Calculated properties

According to GGA-PBE, sodium iridate (C2/m) has an a of 5.540 Å, a unit-cell parameter b of 9.571 Å, a c lattice constant of 5.643 Å, a mass per unit volume of 6.742 g cm⁻³, a nearest-neighbor distance averaged over all atoms of 2.142 Å and a β (conventional cell) of 109.5 °. Experiment gives it a = 5.427, b = 9.395, c = 5.614 Å (monoclinic honeycomb, single crystal, x-ray diffraction, on the paper's own axes).
According to GGA-PBE, the (010) surface plane of RuTiO4 (Cmmm) (6.7 Å thick layer) has a mean density of states in a window of roughly ±0.2 eV centred on E_F of 0.480 states/eV per atom, a spin polarisation near the Fermi level of -35.97 % and a largest single-site spin moment (m_max) of 0.880 μB.
According to DFT-LDA, MnVO4 (Cmcm) has a net spin moment of 0.34 Bohr magnetons per atom.
According to WC, the (101) surface plane of FeMn (P4/mmm) (7.9 Å thick layer) (remark: doubtful) has a mean density of states in a window of roughly ±0.2 eV centred on E_F of 1.358 states/eV per atom.
According to PET-OMat-S (machine-learned potential), a neutral C vacancy in HfWC (P3m1) (27-atom cell, from the pure elements) has an E_f of 2.54 eV.
At the GGA-PBE level, the (10-10) surface plane of breithauptite (nickel antimonide) (P6_3/mmc) (13.8 Å thick layer) shows a nearest-neighbor distance averaged over all atoms of 2.568 Å, a slab thickness between the outermost nuclei of 12.36 Å and a shortest nearest-neighbor distance of 2.520 Å.
At the PBE0@PBE level, InAlGa2O6 (R3) shows a theoretical bandgap of 5.07 eV.
At the PBEsol0 level, ordered GaSb0.25As0.75 (P3m1) shows a theoretical largest spacing between adjacent energy levels near the Fermi level of 0.861 eV and a theoretical E_LUMO − E_HOMO of 0.861 eV. Measurements on GaSb0.25As0.75 (alloy, F-43m) find a band gap of 1.08 eV (film, 300 K, photoemission).
At the DFT-LDA level, the (11-20) surface plane of AlGa3SrBa (P3m1) (6.6 Å thick layer) shows a mean density of states in a window of roughly ±0.2 eV centred on E_F of 0.688 states/eV per atom.
According to PBE0@PBE, the (010) surface plane of wurtzite-derived magnesium germanium nitride (16.6 Å thick layer) has a theoretical bandgap of 4.27 eV. Measurements on MgGeN2 (Pna21) find a band gap of 4.28 eV (film, optical transmittance).
According to r²SCAN, the (110) surface of AgInTe2 (I-42d) (4.6 Å film) has an IP of 5.63 eV.
According to HSE06@PBE, neutral V_{Cl} in a sheet of aluminum chloride (32-atom host supercell) has an electron affinity χ of 3.34 eV.